First-principles data

Task: estimate the r²SCAN result for intermetallic ScPt₂Sn in Fm3̄m.
Answer: volume 17.7 Å³/atom
As measured, it has a volume of 17.28 Å³/atom (diffraction).

Task: estimate the r2SCAN+D4 result for SbTe₂ in P3̄m1.
Answer: volume 32.1 Å³/atom

Q: What does HSEsol give for ZnIn2F6 in Pnma?
A: The volume is 16.7 Å³/atom.

Q: What does r2SCAN+U give for Mo₆Mg₂GdLiO₁₆ in P3m1?
A: The volume is 11.6 Å³/atom.

Task: estimate the HSEsol result for La₁₅AuO₂₄ (lanthanum gold oxide) in I4/m.
Answer: volume 16.5 Å³/atom

Q: What does r²SCAN give for K₂PdSe₂ (potassium palladium selenide) in Immm?
A: The volume is 27.1 Å³/atom.

Task: estimate the r²SCAN result for Ta₂Ga₂C (tantalum gallium carbide) in P6₃/mmc.
Answer: volume 15.4 Å³/atom

Task: estimate the r²SCAN result for Th₃SbN₃ in P4₂/mnm.
Answer: volume 21.8 Å³/atom

Q: What does r²SCAN give for Nb6AlBi in P4/mmm?
A: The volume is 19.6 Å³/atom.

Task: estimate the PBEsol result for Sr₂Bi₂O₇ (strontium bismuth oxide) in Imma.
Answer: volume 15.1 Å³/atom

Task: estimate the r²SCAN result for NaMnW₂O₈ (sodium manganese tungsten oxide) in P1̄.
Answer: volume 11.8 Å³/atom

Q: What does r2SCAN+rVV10 give for Ga₃Ge₂As₃ in I2₁3?
A: The volume is 22.7 Å³/atom.

Q: What does r2SCAN+rVV10 give for Al7Sb2Te8 in P1?
A: The volume is 31.6 Å³/atom.

Task: estimate the HSE06 result for CaC2-type barium peroxide.
Answer: volume 16.6 Å³/atom
In experiments on it, the volume is 16.52 Å³/atom (diffraction).

Task: estimate the r2SCAN+U result for BeCo₂Al₆O₁₂ (beryllium cobalt aluminum oxide) in R3̄m.
Answer: volume 9.1 Å³/atom

Task: estimate the r²SCAN result for La₇In₃O₂ (lanthanum indium oxide) in Cmmm.
Answer: volume 27.1 Å³/atom

Q: What does r²SCAN give for AlSiAs in P3m1?
A: The volume is 22.0 Å³/atom.

Task: estimate the r2SCANh result for MgAgGe₂₂O₄₆ in P1̄.
Answer: volume 9.7 Å³/atom

Q: What does r²SCAN give for intermetallic ThTc₂ in P6₃/mmc?
A: The volume is 19.3 Å³/atom.

Q: What does r²SCAN give for Si₆C₆H₇ in Cc?
A: The volume is 10.7 Å³/atom.

Task: estimate the r²SCAN result for Zr16Nb3N19 in R-3.
Answer: volume 11.8 Å³/atom

Q: What does r²SCAN give for ordered Cd₀.₇₅Zn₀.₂₅S in P4̄3m?
A: The volume is 23.8 Å³/atom.

Task: estimate the r²SCAN result for PtFeSc₄CsTe₂ in P4/mmm.
Answer: volume 27.2 Å³/atom

Task: estimate the r2SCAN+U result for paramontroseite VO2 in Pnma.
Answer: volume 10.7 Å³/atom
Measurements on it find a volume of 11.21 Å³/atom (diffraction).

Q: What does r²SCAN give for RuRhGe₃ (ruthenium rhodium germanide) in P4̄c2?
A: The volume is 15.5 Å³/atom.

Task: estimate the r2SCAN+rVV10 result for thorium(IV) sulfide (ThS₂) in P3̄m1.
Answer: volume 29.8 Å³/atom
Experiment gives ThS2 (Pnma) a volume of 22.29 Å³/atom (diffraction).

Q: What does r2SCAN+rVV10 give for In₈AlAs₉ (indium aluminum arsenide) in I4̄m2?
A: The volume is 27.4 Å³/atom.

Task: estimate the r²SCAN result for Ca₄SnAs₄ (calcium tin arsenide) in P2₁.
Answer: volume 26.6 Å³/atom

Task: estimate the HSEsol result for PtPdZnCdSm₂La₂O₁₂ in P1̄.
Answer: volume 12.4 Å³/atom

Task: estimate the r²SCAN result for lead monoxide (PbO) in Pnma.
Answer: volume 20.1 Å³/atom
In experiments on PbO (P4/nmm), the volume is 19.63 Å³/atom (78 K, diffraction).

Task: estimate the r2SCAN+rVV10 result for Cu₂BiSbS₄ in Pmn2₁.
Answer: volume 21.0 Å³/atom

Task: estimate the r²SCAN result for CsCa2SmCu8Si6As2 in P4/mmm.
Answer: volume 18.0 Å³/atom